Computed values

Compound  Symmetry  Case  measured  Theory  Calculated E_g [eV]
rock-salt SrTe  Fm-3m  (001)-plane biaxial strain: -1.5%  unstrained SrTe (Fm-3m): smallest direct gap = 3.6 eV (optical spectroscopy)  SCAN  2.06